Calculated properties

LaRu$_{2}$Si$_{2}$ (I4/mmm, tetragonal) by PBE -> lattice parameter a 4.240 Å, lattice constant c 9.984 Å, calculated density 7.349 g/cc, ⟨d$_{NN}$⟩ 2.569 Å; vs expt.: a = 4.22, c = 9.951 Å (diffraction)
O$_{4}$TaV (P$\bar{4}$2$_{1}$m, tetragonal) by PET-OMat-S (machine-learned potential) -> incompressibility 209 GPa
Fe$_{2}$PdZn (P4/mmm, tetragonal) by PBE (remark: not the ground state) -> maximum spin magnetic moment on a single atom 2.734 Bohr magnetons
Zr9Cr4Ni (P63/mmc) by PBE -> net spin moment 0.0 μ_B/atom
HfSe$_{4}$V (P2/m, monoclinic) by r²SCAN+rVV10 -> net spin moment 0.2 μ_B/atom
WO3 (Cmcm), -3% uniaxial strain along [100], other dimensions held by r2SCAN (remark: without LO-TO splitting) -> highest Γ-point phonon frequency 1030 cm⁻¹
FeCoC2O6 (R-3), -1.6% biaxial strain in the (0001) plane by PBE+U -> electronic DOS in a window of about ±0.2 eV centered on the Fermi energy 0.418 states/eV per atom, spin polarisation near the Fermi level -100 %, maximum spin magnetic moment on a single atom 3.655 Bohr magnetons
RuY$_{3}$ (Pnma, orthorhombic), -2% (001) biaxial strain by PBEsol -> E(ε) − E(0) 7.304 meV atom⁻¹, half-trace of the in-plane stress tensor (compression negative) -2.249 GPa
Li$_{7}$O$_{6}$Ta (R3, rhombohedral), +1.5% equibiaxial strain in (0001), other strain components zero by PBE (remark: doubtful) -> CBM effective mass 2.54 m_e
ordered PdGe$_{0.25}$Si$_{0.75}$ (P2$_{1}$/m, monoclinic) by TPSS -> electronic DOS in a window of about ±0.4 eV centered on the Fermi energy 0.280 states/eV per atom
Ga$_{3}$N$_{5}$Y$_{2}$ (I4/mmm, tetragonal) by PBEsol -> calculated density 6.442 g/cc, ⟨d$_{NN}$⟩ 2.031 Å, lattice parameter a 3.315 Å, lattice constant c 21.44 Å, avg. NN distance at the Ga site (6 neighbors) 2.232 Å
WMoS4, sheet by PBE -> ionisation energy 5.8 eV
K$_{5}$RbS$_{6}$ (Amm2, orthorhombic), -4.5% equibiaxial strain in (100), other strain components zero by PBE -> static dielectric constant 5
ordered In$_{0.5}$Ga$_{0.5}$N (R3m, rhombohedral), -2.4% (0001) biaxial strain by PET-MAD-S 1.6 (machine-learned potential) -> volume 13 Å³/atom
GeSiO4 (P21), -2.4% biaxial strain in the (100) plane by HSE06 -> calculated band gap 5.8 eV
NbMoC2 (Pmm2), -0.5% biaxial strain in the (001) plane by PBEsol -> electronic DOS in a window of about ±0.2 eV centered on the Fermi energy 0.620 states/eV per atom, average v$_{F}$ 3.643 10⁵ m/s, E(ε) − E(0) 1.195 meV atom⁻¹, half-trace of the in-plane stress tensor (compression negative) -3.490 GPa
B3 AlSb, +3% (001) biaxial strain by PBE -> volume 31 Å³/atom; vs expt.: unstrained AlSb (F-43m): volume = 28.86 Å³/atom (diffraction)
CIn$_{2}$SV (P$\bar{6}$m2, hexagonal) by BLYP (remark: without LO-TO splitting) -> highest Γ-point phonon frequency 403 cm⁻¹
Fe$_{2}$NiPt (Cmmm, orthorhombic) by PBE -> electronic DOS in a window of about ±0.2 eV centered on the Fermi energy 0.612 states/eV per atom, spin polarisation near the Fermi level -39.88 %, maximum spin magnetic moment on a single atom 2.727 Bohr magnetons
Al$_{3}$EuGa (I$\bar{4}$m2, tetragonal), +2% equibiaxial strain in (001), other strain components zero by LAK -> maximum spin magnetic moment on a single atom 6.419 Bohr magnetons
ordered WSe$_{1.75}$Te$_{0.25}$ (P3m1, trigonal), +2% (0001) biaxial strain by GFN1-xTB (tight binding) -> hole effective mass (harmonic mean over directions) 0.648 m_e, E(ε) − E(0) 8.933 meV atom⁻¹, half-trace of the in-plane stress tensor (compression negative) 3.654 GPa
FeTe$_{2}$Zr$_{6}$ (P$\bar{6}$2m, hexagonal), +1.5% (0001) biaxial strain by MS2 -> electronic DOS in a window of about ±0.2 eV centered on the Fermi energy 0.711 states/eV per atom
alpha-PbO2-type F$_{2}$Mg by PBE+D3(BJ) -> CBM effective mass 0.52 m_e
ordered Zr$_{0.4}$Ti$_{0.6}$N (C2/m, monoclinic), -2.4% uniaxial deformation along [001] by PBE -> longest Zr bond length in the first coordination shell 2.281 Å, average transverse strain 0.686 %